We ran MACE-MPA-0 (machine-learned potential) on ScCoSi [Pnma] and found that its volume per atom is 14.6 Å³ per atom. When TiHf2O6 [P-3m1] (external pressure of 10 GPa) is calculated with PBEsol, the volume per atom is 9.8 Å³ per atom. We ran PET-OMat-S (machine-learned potential) on CdZnO2 [P3m1] (-1.5% uniaxial strain along [0001]) and found that its volume per atom is 14.6 Å³ per atom. We ran PET-OMat-S (machine-learned potential) on InAg6Si [P4/mmm] and found that its volume per atom is 18.0 Å³ per atom. When Nb4AsP3 [Pmm2] (-2% biaxial strain parallel to (001)) is calculated with PET-OMat-S (machine-learned potential), the volume per atom is 16.3 Å³ per atom. We ran PBEsol on NbTi3C2Si2 [Pmm2] (-0.5% biaxial strain in the (010) plane) and found that its volume per atom is 13.4 Å³ per atom. We ran PBE on PdCoFeMn [Amm2] (-1.5% biaxial strain parallel to (001)) and found that its volume per atom is 13.0 Å³ per atom. We ran PBE on columbite-type SnO2 and found that its volume per atom is 12.2 Å³ per atom. When SnO2 (P42/mnm) is measured, the volume is 11.97 Å³/atom (diffraction). When Co6WNb [P-6m2] (-2.4% biaxial strain parallel to (0001)) is calculated with MACE-MPA-0 (machine-learned potential), the volume per atom is 11.5 Å³ per atom. We ran PBEsol on Ti2VMn2Zn3 [Amm2] (+3% biaxial strain in the (001) plane) (remark: doubtful) and found that its volume per atom is 13.8 Å³ per atom. We ran PET-MAD-S 1.6 (machine-learned potential) on BiCuLi2 [Fm-3m] (external pressure of 12 GPa) and found that its volume per atom is 13.9 Å³ per atom. We ran PET-MAD-S 1.6 (machine-learned potential) on MoNbCN [P3m1] (+1.2% biaxial strain parallel to (0001)) and found that its volume per atom is 11.0 Å³ per atom. We ran EAM (force field) on PdCoFe2 [P4/mmm] and found that its volume per atom is 12.4 Å³ per atom. When Nb3Ta3C2B4 [P-3m1] is calculated with PBEsol, the volume per atom is 11.6 Å³ per atom. When Ti2BaSrO6 [P4/mmm] is calculated with PBEsol, the volume per atom is 12.1 Å³ per atom. When SnGeSSe [R3m] is calculated with PET-OMAD-S (machine-learned potential), the volume per atom is 22.8 Å³ per atom. When Ga3As2Sb [P3m1] is calculated with PBE, the volume per atom is 25.8 Å³ per atom. When SnPbBa2O6 [P4/mmm] is calculated with MACE-MPA-0 (machine-learned potential), the volume per atom is 15.6 Å³ per atom. We ran PBE+D3(BJ) on Sn5CdO6 [Pmm2] (-1.5% biaxial strain parallel to (001)) and found that its volume per atom is 16.7 Å³ per atom. We ran PET-MAD-S 1.6 (machine-learned potential) on Hf5Ga3 [P63/mcm] and found that its volume per atom is 19.6 Å³ per atom. Experiment gives it a volume of 19.48 Å³/atom (diffraction). When B2 HfPt [Pm-3m] is calculated with PW91, the volume per atom is 18.5 Å³ per atom. Measurements on it find a volume of 16.85 Å³/atom (diffraction). When thortveitite-type Mn2P2O7 [C2/m] is calculated with PBE+U, the volume per atom is 11.9 Å³ per atom. Experiment gives it a volume of 11.45 Å³/atom (diffraction). We ran MACE-MPA-0 (machine-learned potential) on monoclinic HfO2 [P21/c] and found that its volume per atom is 11.8 Å³ per atom. Experiment gives it a volume of 11.53 Å³/atom (diffraction). We ran Stillinger-Weber (force field) on HgZn3S2Se2 [Amm2] (+1% biaxial strain in the (010) plane) and found that its volume per atom is 22.9 Å³ per atom. We ran PET-OMat-S (machine-learned potential) on PbLa3 [Pm-3m] and found that its volume per atom is 32.8 Å³ per atom. When SnSrP [P4/nmm] is calculated with PBEsol, the volume per atom is 27.7 Å³ per atom. When Sn4Ge2SeTe5 [P3m1] (+1.5% biaxial strain in the (0001) plane) is calculated with PBE, the volume per atom is 30.9 Å³ per atom. We ran PBEsol+D3(BJ) on CdLi2GeO4 [C2/m] and found that its volume per atom is 9.9 Å³ per atom. In the lab, CdLi2GeO4 (Pmn21) shows a volume of 11.65 Å³/atom (diffraction). When Ga2B3P5 [Imm2] (-1.2% uniaxial strain along [001]) is calculated with PET-OMAD-S+D3(BJ) (machine-learned potential), the volume per atom is 14.1 Å³ per atom. When AlGa3N4 [C2/m] is calculated with MACE-MPA-0 (machine-learned potential), the volume per atom is 9.4 Å³ per atom. We ran PET-MAD-S 1.6 (machine-learned potential) on BPO4 [P1] (-2% biaxial strain parallel to (001)) and found that its volume per atom is 9.7 Å³ per atom. In experiments on unstrained BPO4 (P3121), the volume is 9.48 Å³/atom (diffraction). We ran PET-OMat-S (machine-learned potential) on Sn3Ge7 [R3m] (+2.25% biaxial strain parallel to (0001)) and found that its volume per atom is 28.7 Å³ per atom.